Ag<sub>3</sub>Co<sub>3</sub>Sb<sub>2</sub> in P4mm, tetragonal; r2SCAN; density of electronic states g(E) within roughly 0.4 eV on either side of the Fermi level 0.525 states/eV per atom; spin polarization ratio near the Fermi energy -50.39 %; largest atomic spin magnetic moment 2.046 μ_B
Pt<sub>3</sub>VSe<sub>8</sub> in P-3m1, trigonal, freestanding sheet, 1-layer; PBE+D3(BJ); E<sub>f</sub> -0.23 eV atom⁻¹
SnSi<sub>2</sub>Ge<sub>3</sub>(010) in Imm2, orthorhombic, H-passivated thin film, t = 12.3 Å; SevenNet-0 (machine-learned potential); surface formation energy with respect to the bulk and H<sub>2</sub> molecules 0.063 J/m^2
Sn2SSe3 in Pc; PET-MAD-S 1.6+D3(BJ) (machine-learned potential); E<sub>f</sub> -0.47 eV atom⁻¹
Sb<sub>2</sub>Se<sub>2</sub>Te in R-3m, rhombohedral; PBE+D3(BJ) (remark: doubtful: the gap is so narrow that the bands may be crossed or inverted); calculated bandgap energy 0.14 eV
PtAs(11-20) in P6<sub>3</sub>/mmc, hexagonal, 3.9 Å thin film; r2SCAN+rVV10 (remark: doubtful); density of electronic states g(E) within roughly 0.4 eV on either side of the Fermi level 0.344 states/eV per atom
ordered PbS<sub>0.5</sub>Se<sub>0.5</sub> in C2/m, monoclinic; LDA; cell volume per atom 26.2 A^3/atom
GaInPAs in Pmn2<sub>1</sub>, orthorhombic; SevenNet-l3i5+D3(BJ) (machine-learned potential); cell volume per atom 24.2 A^3/atom
BiSb3Se3Te3 in Cm, neutral Se vacancy (site 2 of 3), 30-atom cell, from the pure elements; LDA (remark: doubtful: it includes the strain energy of another functional's geometry); ΔE<sub>f</sub> 1.74 eV
2H-WSSe, freestanding sheet, 2-layer-thick film; PBE; calculated minimum vertical band gap 1.085 eV; vs measured: WSSe (alloy, P63/mmc): optical gap 1.77 eV (1 layer, micro-photoluminescence peak)
GeSc2SeTe2S in Imm2; PBEsol; cell volume per atom 24.9 A^3/atom
Al2GeSiO7 in Cm, (010) surface, 3.9 Å film; PBE (remark: doubtful: it includes the strain energy of another functional's geometry); surface energy σ 2.18 J/m^2
Sn<sub>3</sub>S<sub>2</sub>Se<sub>4</sub> in C2/m, monoclinic, freestanding sheet, 1-layer; PET-OMat-S+D3(BJ) (machine-learned potential); energy of cleavage 0.35 J/m^2
FeB-type zirconium monosilicide(100), 13.9 Å thin film; LDA; density of electronic states g(E) within roughly 0.2 eV on either side of the Fermi level 0.542 states/eV per atom
monoclinic indium germanate(110), 16.0 Å thin film; optB88-vdW (remark: doubtful: it includes the strain energy of another functional's geometry); surface energy σ 1.04 J/m^2
HfWTe8 in P422, (100) surface, 6.6 Å film; PBE; mean nearest-neighbor separation 2.848 Å; film thickness (nucleus to nucleus) 4.362 Å; minimum interatomic distance 2.826 Å
ReMoS<sub>2</sub>Se<sub>2</sub> in Cm, monoclinic, freestanding sheet, 1-layer; PBE+D3(BJ) (remark: doubtful); WF 4.07 eV
tin antimonide, (100)-oriented film, thickness of about 15 Å, with substitution of the outermost Sn by Ge; WC (remark: doubtful); density of electronic states g(E) within roughly 0.2 eV on either side of the Fermi level 0.402 states/eV per atom
MoW<sub>2</sub>S<sub>6</sub> in Cm, monoclinic, freestanding sheet, 2-layer-thick film; HSE06@PBE; calculated minimum vertical band gap 2.294 eV
MoZrS<sub>4</sub> in P-6m2, hexagonal, neutral Zr on the Mo site (Zr<sub>Mo</sub>), relative to the pure elements, supercell of 24 atoms; rev-vdW-DF2; ΔE<sub>f</sub> -1.33 eV
MoWCSi in P3m1, trigonal, neutral C-site vacancy (V<sub>C</sub>), periodic cell with 36 atoms; PBEsol; density of electronic states g(E) within roughly 0.4 eV on either side of the Fermi level 0.518 states/eV per atom
CuNiCo(11-20) in P3m1, trigonal, 5.0 Å thin film; PBE; mean nearest-neighbor separation 2.398 Å; film thickness (nucleus to nucleus) 3.733 Å; minimum interatomic distance 2.357 Å
Ni2AuIn2 in P3m1, (11-20) surface, 8.6 Å film; MACE-MPA-0 (machine-learned potential); surface energy σ 0.92 J/m^2
SnGeSb<sub>4</sub>Te<sub>8</sub> in C2/m, monoclinic, freestanding sheet, 1-layer; vdW-DF-cx; electron affinity 4.12 eV